hybrid DFT (HSE06) predicts that Sn4Se3S (R-3m) has a theoretical band gap of 0.41 eV. In the lab, Sn4Se3S (alloy, Pnma) shows a band gap of 0.94 eV (300 K). DFT (r2SCAN) gives rhombohedral CuLiSe4Y2 (R3m) a ρ_calc of 5.05 g cm⁻³, an E_hull (compound itself excluded from the hull) of 13 meV atom⁻¹ and a cohesive energy per atom of 4.66 eV/atom. hybrid DFT (HSE06) gives hexagonal AgLa3S7Sn (P63) a theoretical direct band gap of 3.08 eV and a theoretical SOC-corrected band gap of 2.94 eV. DFT (r2SCAN) predicts that tetragonal Hf2MgN4Ta (P4/mmm) has an atomic volume of 11.0 Å³ per atom. DFT (r2SCAN) gives tetragonal Hf2Hg (I4/mmm) a G of 56 GPa and a tensile modulus of 146 GPa. HSE06+D3 predicts that 3R-molybdenum disulphide has an atomic volume of 16.6 Å³ per atom. As measured, it has a volume of 17.68 Å³/atom (diffraction). DFT (r2SCAN) gives orthorhombic As4MgMn2Rb2Zn (C222) a G of 18 GPa and a tensile modulus of 43 GPa. G0W0@r2SCAN (with r2SCAN's spin-orbit coupling added) gives LiGeO2F (C2/m) a theoretical smallest direct gap from G0W0 with spin-orbit coupling of 7.68 eV and a theoretical difference between the direct and fundamental band gaps (G0W0+SOC) of 0.27 eV. r2SCAN+rVV10, harmonic gives rhombohedral Ba5F12K2 (R-3m) a minimum optical phonon frequency at q = 0 (r2SCAN, imaginary given as negative) of 27 cm⁻¹, a highest zone-centre mode frequency from r²SCAN, neglecting LO–TO splitting of 338 cm⁻¹, an ω_min at cell-doubling q-points (r2SCAN, negative if imaginary) of 12 cm⁻¹, a wavenumber of the largest imaginary mode at the r²SCAN level (written as negative, 0 if absent) of 0 cm⁻¹, a max. phonon freq. (r2SCAN) of 346 cm⁻¹ and a ⟨ωph⟩ (r2SCAN) of 183 cm⁻¹. DFT (r2SCAN) gives trigonal Ag2In2Li3O10Sc3 (P-3m1) a ρ_calc of 5.32 g cm⁻³ and a cohesive energy per atom of 5.20 eV/atom. DFT (r2SCAN) predicts that Ca2MgIrO6 (P21/c) has a formation enthalpy of -2.33 eV/atom. DFT (r2SCAN) predicts that Ag14Sb12O37 (P3) has a formation enthalpy of -1.06 eV/atom. r2SCAN+U gives rhombohedral Ge2MnNiO6 (R-3) a magnetization M of 0.00 μB per atom. r2SCAN+rVV10 gives clinopyroxene ZnSiO3 (C2/c) a G of 55 GPa and a tensile modulus of 139 GPa. DFT (r2SCAN) predicts that tetragonal Ba8Hf6O19 (P4/mmm) has a weighted surface energy of the Wulff shape of 0.65 J/m2, a dominant facet family's share of the equilibrium crystal shape (ECS) area of 60 %, a flatness of the crystal's equilibrium form of 3, an elongation ratio of the Wulff shape of 1 and an energy of formation of a 5 nm nanocrystal of -3.368 eV/atom. r2SCAN+rVV10 gives rhombohedral Eu2La (R-3m) a maximum on-site magnetic moment of 7.39 μB, a saturation magnetisation μ_0M_s of 0.00 T, a magnitude of the spin polarisation of the Fermi-level density of states of 0.00 % and an energy by which FM order is favored over the best competing order of -41 meV per magnetic atom. DFT (r2SCAN) gives the orthorhombic AuBa3F48P8 (010) surface (Fmm2) a γ_surf of 0.30 J/m2. RPBE gives the tetragonal Ni2Si2Tb (103) surface (I4/mmm) an adsorption energy of atomic carbon at the GGA-RPBE level of 3.14 eV, an adsorption energy of atomic oxygen at the GGA-RPBE level of -1.73 eV and a ΔE_C* − ΔE_O* (RPBE) of 4.87 eV. the study of a defect in DD-RSH-CAM (with r2SCAN's lattice and size correction) gives interstitial H in AlNbO3 (P-62m) an E_f(H_i⁺) at the VBM (DD-RSH-CAM, relative to H2 gas) of 0.70 eV. the study of adsorption in HSE06 (starting from r2SCAN's structures) gives the (100) surface of AgAlGeS4 (I-4) (slab: large) a ΔE_ads(CO) at the HSE06 level of -0.56 eV. hybrid DFT (HSE06) gives Co2As2O7 (P21/c) a theoretical direct band gap of 3.04 eV. DFT (PBEsol) predicts that trigonal O2PTh2 (P-3m1) has a magnetization M of 0.00 μB per atom. r2SCAN+rVV10 gives monoclinic Al11O18Rb3 (C2/m) a flatness of the crystal's equilibrium form of 3.53, a dominant facet family's share of the equilibrium crystal shape (ECS) area of 65 %, a weighted surface energy of the Wulff shape of 0.70 J/m2, an energy of formation of a 5 nm nanocrystal of -3.027 eV/atom and a Wadell sphericity of the Wulff polyhedron of 0.66. DFT (PBEsol) gives AlB2-type tantalum diboride (P6/mmm) (compare: mixture) a volume V from the PBE functional revised for solids (PBEsol) of 9.03 Å³ per atom and a PBEsol formation energy of -0.716 eV/atom. In the lab, TaB2 (P6/mmm) shows a volume of 8.90 Å³/atom (diffraction) and a formation enthalpy of -50.2 kcal/mol.